With PBEsol, we obtain for ScGeO (space group P4/nmm) a N(E) within ~0.4 eV of EF of 0.194 states/eV per atom.
Calculations on the (100) Ba4SbTe2Br surface (space group I4/mmm) (13.8 Å film) with HSE06 yield an E_vac − E_VBM of 3.6 eV.
With MS-B86bl, we obtain for BaInGaO4 (space group Imma) (remark: doubtful) a hole conductivity effective mass (directional harmonic mean) of 2.439 m0.
With r2SCAN+SOC, we obtain for the (110) Mg2Nb2O7 surface (space group C2/m) (5.2 Å film) (remark: doubtful: it includes the strain energy of another functional's geometry) a γ_surf of 0.9 J m⁻².
Calculations on a neutral Sn-on-Ir antisite defect (SnIr) in Sc3Ir2NiSn3 (space group P31m) (27-atom cell, from the pure elements) with HSE06 (remark: doubtful: it includes the strain energy of another functional's geometry) yield a formation enthalpy of 2.4 eV.
Calculations on Zr2VS4Te2 (space group Cm) with r2SCAN+D3(BJ) yield a N(E) within ~0.2 eV of EF of 0.393 states/eV per atom, a spin polarisation in the vicinity of the Fermi level of 67.36 % and a largest local magnetic moment (spin contribution) of 1.482 μB.
Calculations on S-site As (As_S) (next to 1 Mo and 2 Nb) in Nb2MoVS8 (space group Pmm2) (12.5% As) with HSE06+D3(BJ) (remark: doubtful: the cells may be in different spin or electronic states, so their differences needn't come from the stated change) yield a net spin magnetisation per cell of 1.334 μB.
Calculations on a neutral Ca-on-Li antisite defect (CaLi) (site 2 of 2) in Li2CaPbCl6 (space group R3) (30-atom cell, from the pure elements) with MACE-MPA-0 (machine-learned potential) yield a formation enthalpy of -1.1 eV.
Calculations on Y3Fe8Ni (space group R-3m) with r2SCAN+rVV10 yield a N(E) within ~0.4 eV of EF of 0.670 states/eV per atom, a spin polarisation in the vicinity of the Fermi level of -47.61 % and a largest local magnetic moment (spin contribution) of 2.707 μB.
Calculations on PbSi3C2Ge2 (space group Fmm2) with HSE06 yield a calculated bandgap energy of 0.0 eV.
Calculations on the (001) Ca3Ni4In4 surface (space group I-43m) (11.5 Å film) with r2SCAN yield a calculated bandgap energy of 0.0 eV.
With PET-OMat-S (machine-learned potential), we obtain for Mo-site Pb (PbMo) in MoFe2Al (space group Fm-3m) (1 in 8) (remark: not the ground state) a substitutional energy of 1.8 eV.
With PBEsol, we obtain for Ba4Sr3Ca2 (space group C2/m) a volume per atom of 51 A^3/atom.
With r2SCAN, we obtain for the (001) layered perovskite K2NiF4 surface (6.5 Å film) (remark: not the ground state) a largest local magnetic moment (spin contribution) of 1.723 μB.
Calculations on the (001) surface of Li4SeO5 (space group C2/c) (11.6 Å film) with HSE06 yield an electron affinity of 1.8 eV.
With r2SCAN+D3(BJ), we obtain for the (100) Rh2Cu5 surface (space group C2/c) (11.4 Å film) a N(E) within ~0.2 eV of EF of 1.016 states/eV per atom.
With HSE06, we obtain for Mg-site Ag (AgMg) in cubic Mg2Ge (1 in 16) (remark: doubtful) a calculated largest energy gap near the Fermi level of 0.543 eV, a net spin magnetisation per cell of 0.249 μB and a largest local magnetic moment (spin contribution) of 0.024 μB. When undoped Mg2Ge (Fm-3m) is measured, the band gap is 0.74 eV (extrapolated to 0 K).
Calculations on the (100) V8W surface (space group I4/mmm) (8.9 Å film) with SG4 yield an E_vac − EF of 3.7 eV.
Calculations on the neutral S vacancy (VS) (site 3 of 8) in Sn3Pt2S8Se2 (space group P3m1) (60-atom cell) with r2SCANh+SOC yield a calculated largest energy gap near the Fermi level of 1.028 eV and a calculated E_LUMO − E_HOMO of 1.028 eV.
With PET-OMat-S (machine-learned potential), we obtain for Zn substituting for Ga in Cu2Ga2S3Te (space group C2) (1 in 8) a substitutional energy of -0.1 eV.
Calculations on the (10-10) surface of Ti2Ge (space group P-62m) (11.9 Å film) with r2SCAN yield an E_vac − EF of 4.0 eV.
With r2SCAN, we obtain for the (010) SrCa5Se6 surface (space group C2/m) (6.3 Å film) an E_vac − E_VBM of 4.2 eV.
Calculations on the neutral Ni vacancy (VNi) in Ni3CuAl4 (space group Im-3m) (32-atom cell, from the pure elements) with r2SCAN+rVV10 yield a formation enthalpy of 1.3 eV.
With PBEsol, we obtain for the (100) AlB5N6 surface (space group C2) (4.0 Å film) (remark: doubtful: the gap is so narrow that the bands may be crossed or inverted) a calculated minimum direct energy gap of 0.399 eV.